Simulation summary

At the r2SCAN+rVV10 level, trigonal Ga5BiP4 (P3m1) shows a volume of 21.3 Å³/atom.
According to r2SCAN+rVV10, rhombohedral Pb2PoS (R-3m) has a volume of 30.9 Å³/atom.
According to r2SCAN+U, monoclinic Cu3Al2O6 (C2/m) has a volume of 9.6 Å³/atom.
At the r2SCAN level, cubic W2CuSn (F-43m) shows a volume of 16.1 Å³/atom.
At the HSE06+D3 level, monoclinic PtSb2S4 (P21/m) shows a volume of 21.3 Å³/atom.
According to r2SCAN+U, monoclinic Na3BaCrW2ReO12 (P2/c) has a volume of 11.7 Å³/atom.
According to r2SCAN+rVV10, Si2S5 (P-1) has a volume of 24.6 Å³/atom.
According to r2SCAN+rVV10, Ga2Sn2O3 (C2/m) has a volume of 15.3 Å³/atom.
At the r2SCAN+U level, cubic Bi2Mn3O9 (I23) shows a volume of 12.3 Å³/atom.
At the r2SCAN+rVV10 level, triclinic Y2TaTe5 (P-1) shows a volume of 32.6 Å³/atom.
At the r2SCAN level, orthorhombic AuRuO2 (Cmc21) shows a volume of 12.6 Å³/atom.
At the r2SCAN level, delafossite copper gallium oxide shows a volume of 10.9 Å³/atom. Experiment gives it a volume of 11.32 Å³/atom (diffraction).